DFT results

PBE predicts that In2AlN3 (Cmc21) has a volume per atom of 14.0 Å^3/atom.

PBEsol gives Sn2GeN4 (P21/m) a Sn–neighbour distance averaged over the 4 closest atoms of 2.027 Å.

PBE predicts that Nb6PbSi (Pm-3) (remark: doubtful: it includes the strain energy of another functional's geometry) has a mixing energy relative to Nb3Si and Nb3Pb in the Pm-3n structure of 33.38 meV/atom.

PBEsol predicts that a 2D sheet of WSSe (R3m) (number of layers: 3) (remark: doubtful) has an electron affinity (EA) of 5.58 eV.

PBEsol gives ZrMoIr2Si2 (Pmc21) an electronic DOS in a window of about ±0.4 eV centered on the Fermi energy of 0.499 states/eV per atom, a shear modulus (VRH average) of 116.0 GPa, a VRH-averaged elastic modulus E of 301.4 GPa, an isotropic Poisson ratio (VRH) of 0.299, an isotropic aggregate V_P of 5.882 km s⁻¹ and a shear sound speed (polycrystalline) of 3.148 km s⁻¹.

PBE+D3(BJ) predicts that a 2D sheet of MoW3S6Se2 (Cm) (1 monolayer) (remark: doubtful) has an electron affinity (EA) of 4.03 eV.

vdW-DF-cx gives the HgCdS2 (11-20) surface (P3m1) (6.2-Å-thick slab) an IP of 6.00 eV.

PBEsol gives Co6VTiN2 (Fm-3m) a total magnetic moment per atom of 0.71 Bohr magnetons per atom.

PBE gives the CuAl2 (110) surface (Immm) (6.8-Å-thick slab) an electronic DOS in a window of about ±0.2 eV centered on the Fermi energy of 0.386 states/eV per atom.

r2SCAN gives enargite-type copper selenophosphate a lattice parameter a of 7.676 Å, a length of lattice vector b of 6.668 Å and a unit cell dimension c of 6.375 Å. When it is measured, a = 7.685, b = 6.656, c = 6.377 Å (diffraction, on the paper's own axes).

PET-MAD-S 1.6 (machine-learned potential) predicts that SnGeSSe (R3m) (remark: doubtful: it relaxed to a cell whose proportions differ from the given one's by over 8%) has an incompressibility of 26 GPa.

PBE0@PBE gives the (100) facet of zirconia (ZrO2) (Pca21) (10.6-Å-thick slab) an IP of 8.71 eV.

PBEsol predicts that Ga4Mo2Sc (I4/mmm) has a lowest zone-center optical phonon frequency (negative if imaginary) of 92.95 cm-1.

r²SCAN+D3(BJ) predicts that the point defect Ta_{Hf} in NbHfS4 (P-3m1) (1 out of 4) has a lattice parameter a of 3.464 Å, a unit cell dimension c of 11.72 Å, an average distance from the impurity site to the 6 nearest atoms of 2.460 Å and a relative change in mean atomic volume of -2.043 %.

WC gives the (010) facet of silica (SiO2) (Cc) (4.3-Å-thick slab) an electron affinity (EA) of 2.74 eV. Experimentally, SiO2 (amorphous) has an electron affinity of 0.9 eV (300 K, approximate).

PBEsol+D3 gives a sheet of SiGe5P6 (remark: doubtful: the result may have an error that comes from the set-up or the analysis) an IP of 5.64 eV.

r2SCAN gives N substituting for O (4-fold site) in fergusonite YNbO4 (C2/c) (6.25% N) a total magnetic moment per cell of 1 μ_B and a largest on-site spin moment of 0.581 μ_B.

PBE gives the Pt2GeSi (100) surface (Pmn21) (5.4-Å-thick slab) an electronic DOS in a window of about ±0.2 eV centered on the Fermi energy of 0.425 states/eV per atom.

PBE predicts that a (110) slab of gallium antimonide (GaSb) (approx. thickness 11 Å, As instead of the outermost Sb) has an electron affinity (EA) of 4.27 eV.

PBEsol gives the (0001) surface of corundum V2O3 (R-3c) (9.5 Å film) (remark: doubtful) a largest on-site spin moment of 1.713 μ_B.

PBE gives the (110) surface of Ta2ReRu (Fm-3m) (6.8 Å film) a work function of 4.70 eV.

r2SCAN gives the point defect Fe_{Zn} (site 2 of 2) in Zn4MgO5 (Imm2) (dopant: Fe, 25%) (remark: doubtful: the moment doesn't fit the electron count, so bands are partly filled on this k-mesh) a calculated widest DOS gap near the Fermi level E_F of 0.648 eV and a calculated E_gap (HOMO-LUMO) of 0.000 eV. Measurements on Mg0.2Zn0.8O (wurtzite, P63mc) find a band gap of 3.58 eV (film, 300 K, UV-Vis transmittance and reflectance).

PBEsol gives the point defect Cu_{i}[0] in B2Te5 (I4/m) (Te-rich limit, 28-atom supercell) a formation energy E_f of 0.66 eV.

PBEsol predicts that the CdBa2As2 (100) surface (Cmc21) (9.1-Å-thick slab) has an IP of 3.47 eV.